Calculated properties

Y4Te3Se4 [C2/m]
functional: DFT (LDA)
remark: doubtful
hole effective mass mh* harmonically averaged over directions: 0.309 mₑ

BaMoO4 (barium molybdenum oxide) [P2_1/m]
functional: DFT-PBEsol
average high-frequency dielectric constant: 3.554
directionally averaged long-wavelength refractive index: 1.885

Ba3OS2 [P-3m1], +2.4% uniaxial strain along [1-100]
functional: DFT-HSE06
computed E_gap: 3.03 eV

HfTe2 (hafnium telluride) [P6_3mc], -1% biaxial strain in the (0001) plane
functional: optB88-vdW
cell volume per atom: 31.8 A^3/atom

LuInTa2O8 (lutetium indium tantalum oxide) [Cm]
functional: DFT-r2SCAN
CBM effective mass: 1.33 mₑ

SrTaF7 [P21/m]
functional: DFT-r2SCAN
formation energy: -3.83 eV per atom

BaAl2H2 (barium aluminum hydride) [P-3m1], on the lattice of BaGa2H2
functional: DFT-r2SCAN
remark: doubtful
electron-phonon resistivity at 300 K: 29.2 μΩ·cm

MnPd3 [Pm-3m], on the lattice of MnNi3
functional: DFT-HSE06
computed E_gap: 0.00 eV

ordered Ga2SnTe0.5S0.5 [I-4]
functional: PET-MAD-S 1.6 (machine-learned potential)
formation energy: -0.18 eV per atom

MgGeAs2 [I-42d]
functional: DFT-r2SCAN
computed E_gap: 1.19 eV

K2PdSe2 [Immm]
functional: DFT-PBEsol
remark: without LO-TO splitting
highest phonon wavenumber at q = 0 (without LO–TO splitting): 236 cm⁻¹

intermetallic Pd2AuZn3 [P4/mmm]
functional: HISS
remark: without LO-TO splitting
highest phonon wavenumber at q = 0 (without LO–TO splitting): 199 cm⁻¹

V2MnFe [Fm-3m]
functional: SevenNet-0 (machine-learned potential)
formation energy: -0.23 eV per atom

CsRbAuF6 [Cm], +3% biaxial strain in the (010) plane
functional: OFR2
computed E_gap: 0.00 eV

Sr2PbO4 (strontium lead oxide) [I4/mmm], on the lattice of Sr2GeO4
functional: DFT-HSE06
computed minimum direct band gap: 4.915 eV
measured: Sr2PbO4 (Pbam): optical gap 1.75 eV (roughly, at room temperature, by diffuse reflectance, on a powder)

AgGaSnO4 (silver gallium tin oxide) [I-4]
functional: DFT-r2SCAN
remark: doubtful
average high-frequency dielectric constant: 3.796
directionally averaged long-wavelength refractive index: 1.948

Mg2Pb3S3Se2 [R-3m], +1% biaxial strain in the (10-10) plane
functional: DFT-HSE06
(10-10) out-of-plane strain: -0.882 %

MgZn2S2Te [Imm2]
functional: DFT-r2SCAN
hole effective mass mh* harmonically averaged over directions: 0.593 mₑ

intermetallic Zn3Ga5 [R-3m]
functional: MACE-MPA-0 (machine-learned potential)
formation energy: 0.03 eV per atom

L10 AuCu [P4/mmm], +2% uniaxial strain along [110]
functional: DFT-PBEsol
lowest Γ-point phonon frequency excluding acoustic modes (imaginary reported as negative): 145.0 cm⁻¹

SrPtZn2Si [I4mm]
functional: PET-OMAD-S (machine-learned potential)
elastic constant C44: 35.73 GPa
isotropic Poisson ratio (VRH): 0.321
isotropic aggregate VP: 4.060 km/s
vt (polycrystal): 2.085 km/s
Debye temperature from elastic constants: 261.1 K

TiWSSe3 [P3m1]
functional: BEEF-vdW
DOS near EF (about ±0.2 eV): 0.347 states/eV per atom

ordered Ga0.75Al0.25P [R3m], -0.8% uniaxial strain along [0001]
functional: DFT-r2SCAN
cell volume per atom: 20.2 A^3/atom

intermetallic Nb2Co [I4/mcm], -3% biaxial strain in the (110) plane
functional: PET-OMAD-S (machine-learned potential)
remark: without LO-TO splitting
highest phonon wavenumber at q = 0 (without LO–TO splitting): 308 cm⁻¹

intermetallic HfRh [Cmcm]
functional: DFT-r2SCAN
theoretical density: 13.33 g/cm^3
average distance from each atom to its closest neighbor: 2.660 Å
lattice parameter a: 3.143 Å
b-axis lattice constant: 10.01 Å
unit cell dimension c: 4.460 Å
average distance from the Rh site to its 9 nearest neighbors: 2.799 Å

Ga5Al3N7As [P3m1]
functional: MACE-MPA-0 (machine-learned potential)
remark: without LO-TO splitting
highest phonon wavenumber at q = 0 (without LO–TO splitting): 753 cm⁻¹

Ti4CSb2N [P-3m1]
functional: DFT (LDA)
remark: doubtful: it includes the strain energy of another functional's geometry
formation energy: -1.06 eV per atom

intermetallic TbY2AuZn2 [P-3m1]
functional: MACE-MPA-0 (machine-learned potential)
elastic constant C44: 27.62 GPa
highest Γ-point phonon frequency of the simulation cell: 136.2 cm⁻¹
isotropic Poisson ratio (VRH): 0.296
isotropic aggregate VP: 3.641 km/s
vt (polycrystal): 1.961 km/s
Debye temperature from elastic constants: 228.6 K

K2MoBr6 [R-3]
functional: rVV10
remark: without LO-TO splitting
highest phonon wavenumber at q = 0 (without LO–TO splitting): 225 cm⁻¹

intermetallic Ti2AuNiAl2 [P-6m2]
functional: WC
DOS near EF (about ±0.2 eV): 0.930 states/eV per atom

SrAl2O4 (strontium aluminum oxide) [Fd-3m]
functional: DFT-r2SCAN
lowest Γ-point phonon frequency excluding acoustic modes (imaginary reported as negative): 140.8 cm⁻¹

intermetallic Sc6AgAuIn4 [I4/mmm]
functional: DFT-HSE06
cell volume per atom: 21.6 A^3/atom